First-principles data

At the r²SCAN level, ZrTe (space group P-6m2) (remark: doubtful) shows an electronic DOS in a window of about ±0.2 eV centered on the Fermi energy of 0.150 states/eV per atom.
According to GGA-PBEsol, niobium monocarbide (space group Fm-3m) (constrained to the VC lattice) has an electronic DOS in a window of about ±0.2 eV centered on the Fermi energy of 0.283 states/eV per atom and an avg. Fermi velocity v_F of 9.603 10⁵ m/s.
According to r²SCAN, kotulskite (palladium monotelluride) (space group P63/mmc) (-3.6% uniaxial strain parallel to [0001]) has an electronic DOS in a window of about ±0.2 eV centered on the Fermi energy of 0.485 states/eV per atom, an avg. Fermi velocity v_F of 6.168 10⁵ m/s, a direction-averaged Drude plasma frequency of 6.092 eV, a bare in-plane plasma frequency ω_p,ab of 5.591 eV, a c-axis unscreened plasma energy of 6.987 eV and a direction-averaged ρλ of 9.365 10⁻¹⁶ Ω m².
Experimentally, Pd (Fm-3m) at ambient pressure has a plasma energy of 5.46 eV (Drude fit by eye to infrared optical constants). At the GGA-PBE level, face-centered cubic palladium (under an applied pressure of 5 GPa) shows an electronic DOS in a window of about ±0.2 eV centered on the Fermi energy of 2.196 states/eV per atom, an avg. Fermi velocity v_F of 2.821 10⁵ m/s, a direction-averaged Drude plasma frequency of 7.197 eV and a direction-averaged ρλ of 4.248 10⁻¹⁶ Ω m².
At the GGA-PBEsol level, Mo3Rh (space group P-6m2) shows an electronic DOS in a window of about ±0.2 eV centered on the Fermi energy of 0.993 states/eV per atom and an avg. Fermi velocity v_F of 3.948 10⁵ m/s.
According to r²SCAN, WTiC2 (space group P-4m2) has an electronic DOS in a window of about ±0.2 eV centered on the Fermi energy of 0.401 states/eV per atom, an avg. Fermi velocity v_F of 5.160 10⁵ m/s, a direction-averaged Drude plasma frequency of 4.878 eV, a bare in-plane plasma frequency ω_p,ab of 5.292 eV, a c-axis unscreened plasma energy of 3.920 eV and a direction-averaged ρλ of 11.64 10⁻¹⁶ Ω m².
At the PW91 level, Ti2VC2N (space group I4mm) shows an electronic DOS in a window of about ±0.2 eV centered on the Fermi energy of 0.429 states/eV per atom.
At the GGA-PBEsol level, L12 YIn3 (biaxial ε_∥ = -3%, (001) plane) shows an electronic DOS in a window of about ±0.2 eV centered on the Fermi energy of 0.468 states/eV per atom, a direction-averaged Drude plasma frequency of 6.370 eV, a bare in-plane plasma frequency ω_p,ab of 6.606 eV, a c-axis unscreened plasma energy of 5.870 eV, a direction-averaged ρλ of 11.29 10⁻¹⁶ Ω m² and a basal-plane resistivity scaling figure of merit (ρ_0λ) of 10.40 10⁻¹⁶ Ω m².